First-principles data

According to r2SCANh, BaCd(CO₃)₂ (space group #148) has a volume of 13.8 Å3/atom.
According to HSE, Li₂CuP (space group #63) has a volume of 14.7 Å3/atom. In the lab, Li2CuP (P-3m1) shows a volume of 13.68 Å³/atom (diffraction).
According to r²SCAN, NiRhZnAl (space group F-43m) has a volume of 12.5 Å3/atom.
According to r2SCAN+rVV10, TlSn2IrS6 (space group C2/m) has a volume of 25.8 Å3/atom.
According to r2SCAN+rVV10, PaPS (space group #65) (without spin polarization) has a volume of 19.2 Å3/atom.
At the r2SCAN+U level, Cs₂NiAuO₄ (space group #12) shows a volume of 23.4 Å3/atom.
According to r2SCAN+U, TlNiF₅ (space group #15) has a volume of 13.9 Å3/atom.
At the HSE level, SnNb₂O₆ (tin niobate) (space group #15) shows a volume of 13.0 Å3/atom. As measured, it has a volume of 12.87 Å³/atom (diffraction).